monoclinic Dy10TiSi9O34 (space group Cm, no. 8) by derived from HSE06, and from the study of self-trapping (r2SCAN, with the carrier's self-interaction removed), with any spin-orbit correction (remark: 4f levels left out) -> calculated separation of the self-trapped hole level from the CBM (any SOC correction included in the gap) 1.32 eV
monoclinic NaBiO3 (space group C2/m, no. 12) by DFT-HSE06 -> calculated bandgap energy 2.52 eV; vs experimental value: NaBiO3 (R-3): band gap = 2.6 eV
Ba5Bi3 (space group P63/mcm) by r2SCAN+rVV10 -> shear modulus μ 16 GPa, elastic modulus 40 GPa
tetragonal NpZr2C2N (space group P4/nmm, no. 129) by DFT-PBEsol -> shear modulus μ 130 GPa, elastic modulus 324 GPa